Computed values

Task: estimate the r²SCAN result for CoZnGa (P4/nmm).
Answer: volume 13 Å³/atom

Q: What does r²SCAN give for a SrCa2Ti2O7(001) slab (I4/mmm)?
A: The surface energy σ is 1.1 J/m².

Measurements on VCoSi (Pnma) find a volume of 12.23 Å³/atom (293 K, diffraction).
Q: What does r²SCAN give for VCoSi (Pnma)?
A: The volume is 12 Å³/atom.

As measured, Hg5O4Cl2 (Ibam) has a volume of 18.88 Å³/atom (diffraction).
Q: What does r²SCAN+rVV10 give for pinchite (Hg5O4Cl2)?
A: The volume is 19 Å³/atom.

Q: What does AFQMC on cohesion (against r²SCAN) give for ScB3O6 (C2)?
A: The AFQMC correction to the cohesive energy is -0.09 eV/atom.

Q: What does r²SCAN+rVV10 give for metaarsenic acid (HAsO3) (P21/c)?
A: The bulk modulus B0 is 31 GPa.

Experimentally, ZnTe (F-43m) has a bulk modulus of 51 GPa (cubic ZnS type, mean cation polyhedral modulus, equals crystal's by symmetry).
Q: What does r²SCAN give for cubic zinc telluride?
A: The bulk modulus B0 is 50 GPa.

Task: estimate the r²SCAN result for a Cr23C6-type Fe23B6(111) slab.
Answer: electron work function 4.1 eV

Q: What does r²SCAN+rVV10 give for NbRh (P4/mmm)?
A: The calculated density is 10.47 g/cm³, the ΔE vs. competing phases is 1 meV per atom, the crystal binding energy relative to isolated atoms is 6.71 eV/atom and the DOS at the Fermi level is 0.78 per eV per atom.

Q: What does r²SCAN give for LiAlTiO4 (P4322)?
A: The volume is 10 Å³/atom.

Q: What does HSE give for Ti15VO24 (P1)?
A: The E_form is -3.1 eV/atom.

Q: What does r²SCAN give for In6ReO12 (R-3)?
A: The E_form is -1.8 eV/atom.

Task: estimate the r²SCAN result for FeGaAl (I4mm).
Answer: magnetic moment per atom 0.0 μB per atom

Q: What does r²SCAN give for NiPd (R-3m)?
A: The E_form is 0.0 eV/atom.

Task: estimate the r²SCAN result for Hf6NiGa2 (P-62m).
Answer: bulk modulus B0 128 GPa

Q: What does r²SCAN+DMFT at 600 K with a fixed double counting give for CrAlB (Cmcm)?
A: The spectral weight on magnetic ions normalised to the total at the poorer edge of the DMFT energy gap, assigned 0 if there is no gap or a broad band sets it is 0.00 %.